Calculated properties

With SCAN, we obtain for Ba2SrPbSe4 in P2/m a cell volume per atom of 33.3 A^3/atom.
Calculations on AuVO₃ in #148 with BLYP yield a cell volume per atom of 13.3 A^3/atom.
With HSE06 hybrid DFT, we obtain for Ga₄Al₂Sb₃P₃ in #156 a cell volume per atom of 24.6 A^3/atom.
Calculations on TiRh₅ in #65 (uniaxial strain ∥ [001]: -1%) with HSE06 hybrid DFT yield a cell volume per atom of 13.7 A^3/atom.
With r2SCAN+rVV10, we obtain for InGaAlP3 in P63mc a cell volume per atom of 21.9 A^3/atom.
With HISS, we obtain for BaIr₂Cu in #8 a cell volume per atom of 22.4 A^3/atom.
Calculations on TiHfTaGe₆ in #3 with DFT (PBEsol) yield a cell volume per atom of 16.1 A^3/atom.
Calculations on ZrGeSb in P4/nmm (+2% uniaxial strain along [001]) with HSE06 hybrid DFT yield a cell volume per atom of 21.1 A^3/atom.
Calculations on Sc₄PtAg₃ in #123 with PET-OMat-S (machine-learned potential) yield a cell volume per atom of 19.7 A^3/atom.
With DFT (PBEsol), we obtain for CuAl₄GaO₈ in #160 a cell volume per atom of 9.5 A^3/atom.
Calculations on Ga₂Al₃As₄P in #160 with GFN1-xTB (tight binding) yield a cell volume per atom of 22.4 A^3/atom.
Calculations on K2TeBr4I2 in I4/mmm with DFT (PBEsol) yield a cell volume per atom of 36.2 A^3/atom.
In experiments on unstrained Li2Ga (Cmcm), the volume is 15.83 Å³/atom (diffraction). With DFT-LDA, we obtain for Li₂Ga in #63 (uniaxial strain ∥ [010]: -2%) a cell volume per atom of 14.1 A^3/atom.
With DFT (PBEsol), we obtain for HfNbVN₃ in #8 a cell volume per atom of 10.3 A^3/atom.
Calculations on Mg₅In in #189 with PET-OMAD-S (machine-learned potential) yield a cell volume per atom of 22.2 A^3/atom.
Calculations on ordered Zr₀.₅Ti₀.₅C in #59 with r2SCAN meta-GGA yield a cell volume per atom of 11.7 A^3/atom.
With r2SCAN meta-GGA, we obtain for CsPbTlCl₆ in #149 (+1% biaxial strain parallel to (11-20)) a cell volume per atom of 38.4 A^3/atom.
With PET-OMat-S (machine-learned potential), we obtain for Rh₂InSn₃ in #42 a cell volume per atom of 20.1 A^3/atom.
When LaAuSb (P63/mmc) is measured, the volume is 26.13 Å³/atom (295 K, diffraction). Calculations on LaAuSb in #156 with r2SCAN meta-GGA yield a cell volume per atom of 27.3 A^3/atom.
Calculations on Hg₄MgS₄Se in #160 with HSE06 hybrid DFT yield a cell volume per atom of 26.0 A^3/atom.
With optB86b-vdW, we obtain for Pt₅Sn in #189 a cell volume per atom of 16.1 A^3/atom.
With optB88-vdW, we obtain for Ta3TiRh2 in P4mm a cell volume per atom of 16.5 A^3/atom.
Calculations on In2Ga2AlAs5 in I-4m2 (-0.8% biaxial strain in the (001) plane) with r2SCAN meta-GGA yield a cell volume per atom of 24.7 A^3/atom.
Calculations on La₂PdIrIn₄ in #38 with PET-OMAD-S (machine-learned potential) yield a cell volume per atom of 22.7 A^3/atom.